DFT results

rhombohedral RbMnF4 (space group R-3) was studied in PBE, where its highest magnetic moment on any atom equals 3.09 μ_B, its μ_0M_s equals 0.44 T and its E(lowest non-FM order) − E(FM) equals 9 meV per magnetic atom. In the lab, RbMnF4 (P21/c) shows an ordered moment of 2.47 μB (for Mn, low temperature, neutron diffraction).
orthorhombic EuGa2Se4 (space group Cccm) was studied in r²SCAN+rVV10 (remark: the magnetic order is undecided), where its highest magnetic moment on any atom equals 6.90 μ_B, its μ_0M_s equals 0.45 T, its abs((N_↑ − N_↓)/(N_↑ + N_↓)) at EF equals 89 % and its E(lowest non-FM order) − E(FM) equals 0.0 meV per magnetic atom.
monoclinic MnHg2Tl2 (space group C2/m) was studied in r²SCAN, where its highest magnetic moment on any atom equals 4.35 μ_B, its μ_0M_s equals 0.00 T, its abs((N_↑ − N_↓)/(N_↑ + N_↓)) at EF equals 0.0 % and its E(lowest non-FM order) − E(FM) equals -23 meV per magnetic atom.
Within r²SCAN, trigonal Eu2O2S (space group P-3m1) is found to have a highest magnetic moment on any atom of 6.02 μ_B, a μ_0M_s of 1.59 T, an abs((N_↑ − N_↓)/(N_↑ + N_↓)) at EF of 100 % and an E(lowest non-FM order) − E(FM) of 10 meV per magnetic atom.
orthorhombic Sr2MnTcO5 (space group Ima2) was studied in r²SCAN+U, where its highest magnetic moment on any atom equals 3.92 μ_B and its μ_0M_s equals 0.00 T.
Within PBE, ZnFe2O4 (space group R3m) is found to have a highest magnetic moment on any atom of 3.60 μ_B, a μ_0M_s of 0.00 T and an E(lowest non-FM order) − E(FM) of -79 meV per magnetic atom. When ZnFe2O4 (Fd-3m) is measured, the ordered moment is 3 μB (single crystal, for Fe, 6 K, single-crystal neutron diffraction). When ZnFe2O4 (spinel, Fd-3m) is measured, the saturation magnetisation is 0.088 T (film, nanostructure, sputtered, annealed 500 C in air, nanocrystalline, residual cation disorder, field in plane).
Within r²SCAN, Eu2O2Te (space group I4/mmm) is found to have a highest magnetic moment on any atom of 6.12 μ_B, a μ_0M_s of 1.35 T, an abs((N_↑ − N_↓)/(N_↑ + N_↓)) at EF of 75 % and an E(lowest non-FM order) − E(FM) of 7 meV per magnetic atom.
Within r²SCAN+U+rVV10, triclinic Cs2Fe2OCl6 (space group P-1) is found to have a highest magnetic moment on any atom of 3.56 μ_B, a μ_0M_s of 0.00 T and an E(lowest non-FM order) − E(FM) of -175.2 meV per magnetic atom.